First-principles data

## rhombohedral Au3CuS2 (space group R-3m)
r2SCAN results
electronic permittivity by r2SCAN: 6.87

## cubic F6KNb (space group Fm-3m)
r2SCAN results
volume: 23.6 Å³ per atom
expt.: F6KNb (P-4c2): volume = 16.85 Å³/atom (diffraction)

## trigonal LiOSi (space group P-3m1)
r2SCAN+rVV10 results
magnetic moment: 0.00 μB per atom

## orthorhombic B3La2Na3O9 (space group Amm2)
PBE results
density: 3.99 g/cm³
energy above competing phases: 1 meV/atom
cohesive energy: 6.09 eV/atom

## BaAlSbO (space group P63mc)
G₀W₀@r2SCAN (with r2SCAN's spin-orbit coupling added) results
calculated least direct gap by G0W0 with spin-orbit coupling: 2.68 eV
calculated excess of the least direct gap over the band gap by G0W0 with spin-orbit coupling: 0.34 eV

## kappa-AlCCo3 (space group Pm-3m)
r2SCAN results
bulk modulus: 224 GPa

## orthorhombic Lu2Ni2Pb (space group Cmmm)
r2SCAN results
density: 11.44 g/cm³
energy above competing phases: -28 meV/atom
cohesive energy: 4.68 eV/atom
states at Fermi level: 0.53 per eV per atom

## NaNi3Be2Sb2 (space group R-3m)
r2SCAN+rVV10 results
calculated band gap: 0.00 eV

## monoclinic Cl6CoMo (space group C2)
r2SCAN+U results
remark: the magnetic order is undecided
magnetic moment: 0.00 μB per atom

## KMgCl3 (space group Pm-3m)
derived from G0W0 with the Bethe-Salpeter equation (from r2SCAN) results
calculated mismatch between the optical gap and 5.2 eV: 1.94 eV

## tetragonal BaMn2O5Pr (space group P4/mmm)
r2SCAN results
formation energy: -2.77 eV per atom

## tetragonal H5Li3Ni (space group P4/mmm)
r2SCAN results
magnetic moment: 0.00 μB per atom

## tetragonal B2CaO6Si (space group I4/m)
PBE results
magnetic moment: 0.00 μB per atom

## rhombohedral Li6O7Zn4 (space group R3)
r2SCAN results
density: 4.06 g/cm³
energy above competing phases: 39 meV/atom
cohesive energy: 3.87 eV/atom

## Li4VF7 (space group F-43m)
r2SCAN+U results
volume: 11.8 Å³ per atom

## orthorhombic Ca2InSe4Y (space group Cmmm)
HSE06 results
calculated band gap: 1.11 eV

## tetragonal BaTiO3 (space group P4mm)
r2SCANh results
calculated least direct gap: 3.55 eV
density: 6.01 g/cm³
energy above competing phases: -38 meV/atom
expt.: smallest direct gap = 3.05 eV (298 K, optical absorption), density = 5.9988 g/cm³ (tetragonal, single crystal, 298 K)

## Ca2MnWO6 (space group P21/c)
r2SCAN+U results
calculated band gap: 2.27 eV

## PCl4 (space group Cm)
r2SCAN+D4 results
magnetic moment: 0.00 μB per atom

## monoclinic BaO4SrZr (space group C2/m)
r2SCAN results
calculated least direct gap: 3.77 eV

## Li4SbS2Br3 (space group P21/m)
r2SCAN results
magnetic moment: 0.00 μB per atom

## orthorhombic As2BaCu2Fe (space group Cmcm)
PBE results
magnetic moment: 0.00 μB per atom

## hexagonal BiHf6IrPb (space group P-6)
r2SCAN results
shear modulus: 57 GPa
Young's modulus: 149 GPa

## Cs4Ni3IrO8 (space group C2/m)
r2SCAN results
formation energy: -1.27 eV per atom

## B2 FeTi
PBE results
volume: 12.9 Å³ per atom
expt.: volume = 13.18 Å³/atom (diffraction)

## NaCa2Fe2O5 (space group C2)
r2SCAN+U results
calculated band gap: 1.44 eV

## CoS (space group Fm-3m)
r2SCAN results
volume: 16.2 Å³ per atom
expt.: CoS (P63/mmc): volume = 12.66 Å³/atom (diffraction)

## layered perovskite F4K2Mn
r2SCAN results
density: 3.03 g/cm³
energy above competing phases: 1 meV/atom
cohesive energy: 4.19 eV/atom
expt.: density = 3 g/cm³ (K2NiF4 type, pycnometry)

## tetragonal NOSc2 (space group I41/amd)
r2SCAN results
shear modulus: 149 GPa
Young's modulus: 359 GPa

## Tl4WO5 (space group Cc)
HSE06 results
calculated band gap: 2.84 eV

## orthorhombic CrMoO4 (space group Cmmm)
PBE+U results
magnetic moment: 0.67 μB per atom

## cubic Ge4Ni5Ti4 (space group P-43m)
PBE results
calculated band gap: 0.00 eV